Calculated properties

* SnSiO4 [P2_1], uniaxial [010] strain of +4.5%, laterally clamped: GGA-PBE mean nearest-neighbour distance 1.744 angstrom, shortest O–neighbor distance in the first coordination shell 1.630 angstrom, d_max from O to its first coordination shell 1.986 angstrom
* TaRuIrCo [Pmmm]: r²SCAN d_max from Ru to its first coordination shell 2.707 angstrom
* CuAl2-type CrSb2, FM state: rSCAN magnetic moment 0.8 μB/atom [experiment: CrSb2 (I4/mcm): saturation moment per atom = 0.4 μB (saturation moment)]
* Zn2MnAs2O9 [I4cm]: r²SCAN magnetic moment 0.2 μB/atom
* LaLuCO [R3m], uniaxial strain ∥ [0001]: +1.5%: SevenNet-0 (machine-learned potential) volume 17 Å³ per atom
* SrZrO2Se [P4/mmm]: GW (G0W0@LDA) theoretical minimum direct band gap 3.404 eV
* PbLa2ZrO6 [P2_1/c]: SevenNet-0+D3(BJ) (machine-learned potential) isotropic shear modulus μ (Hill approximation) 34.18 GPa, polycrystalline Young's modulus (Hill) 90.19 GPa
* GeSnO4 [P-4m2], fixed HfSnO4 cell: HSE06@PBE theoretical energy band gap 1.1 eV
* BaAl2HfO6 [Imm2]: SevenNet-0 (machine-learned potential) volume 11 Å³ per atom
* A-La2O3, under biaxial strain of +1.5% in the (10-10) plane, other dimensions fixed: WC (remark: doubtful) electron band mass 1.37 mₑ
* CoPt2NiSi4 [Pm], fixed CoPt2PdSi4 cell: r²SCAN DOS near EF (about ±0.2 eV) 0.297 states/eV per atom
* Cd6STe5 [Cm]: WC harmonic mean of the directional hole effective masses 0.129 mₑ